Computed values

With revPBE, we obtain for Sn3ZnCs2Se8 [P212121] (remark: it relaxed far from the starting structure) an energy of formation of -0.7 eV/atom.
Calculations on chalcopyrite manganese germanium diarsenide with PBE+U (remark: in its own antiferromagnetic order) yield a net moment of 0.0 μB/atom.
With HSE, we obtain for pyrochlore yttrium dititanate a calculated least direct gap of 4.56 eV.
Calculations on gamma-silver tungsten oxide with HSEsol yield a volume of 14 Å³/atom.
In experiments on HgBa2S5 (Pnma), a = 12.19, b = 8.677, c = 8.371 Å (293 K, diffraction, on the paper's own axes). With HSE06+D3, we obtain for HgBa2S5 [Pnma] a lattice constant a of 12.071 Å, a lattice constant b of 8.488 Å and a lattice constant c of 8.229 Å.
With DFT-LDA, we obtain for Mn3Sm2Sb4S12 [C2/m] (remark: in its own antiferromagnetic order; 4f moments left out) a net moment of 0.0 μB/atom.
Experimentally, Ga2Na2GeS6 (Fdd2) has a = 12.405, b = 22.73, c = 7.274 Å (single crystal, 293 K, single-crystal X-ray diffraction, on the paper's own axes). Calculations on Ga2Na2GeS6 [Fdd2] with revTPSS yield a lattice constant a of 12.642 Å, a lattice constant b of 22.613 Å and a lattice constant c of 7.402 Å.
Experimentally, LaH2 (Fm-3m) has a formation enthalpy of -208 kJ/mol (roughly). With r²SCANh, we obtain for cubic lanthanum dihydride an energy of formation of -0.8 eV/atom.
In the lab, Tl2O (R-3m) shows a cohesive energy of 2.69 eV per atom (heats of formation). Calculations on thallous oxide [R-3m] with r²SCAN yield a cohesive energy of 2.99 eV per atom.
Experimentally, GeP (C2/m) has a volume of 20.75 Å³/atom (90 K, diffraction). Calculations on monoclinic GeP [C2/m] with MS2 yield a volume of 23 Å³/atom.
As measured, YB6 (Pm-3m) has a Young's modulus of 383 GPa. Calculations on yttrium hexaboride [Pm-3m] with DFT-LDA yield an isotropic shear modulus of 83.3 GPa, an isotropic Young's modulus of 217 GPa, an isotropic Poisson's ratio of 0.306, an elastic constant C11 of 494 GPa, an elastic constant C12 of 32.4 GPa and an elastic constant C13 of 32.4 GPa.
In the lab, Al2Ca3Si3O12 (Ia-3d) shows a C44 of 102.9 GPa (grossular garnet, single crystal, 300 K). Calculations on Al2Ca3Si3O12 [Ia-3d] with r²SCANh yield an elastic constant C33 of 333 GPa, an elastic constant C44 of 106 GPa and an elastic constant C66 of 106 GPa.